La3AgSiSe7 (P63): calculated and measured properties

Lattice constant c
- lab: 5.987 Å (hexagonal)
- lab: 6.064 Å (hexagonal)
- calculated, r2SCAN meta-GGA: 6.1 Å

Lattice constant a
- lab: 10.576 Å (diffraction)
- lab: 10.817 Å (hexagonal)
- calculated, r2SCAN meta-GGA: 10.9 Å

Volume
- lab: 24.16 Å³/atom (diffraction)
- calculated, HSE06 hybrid DFT: 25.98 Å³/atom
- calculated, r2SCAN+rVV10: 25.71 Å³/atom
- calculated, r2SCAN meta-GGA: 26.17 Å³/atom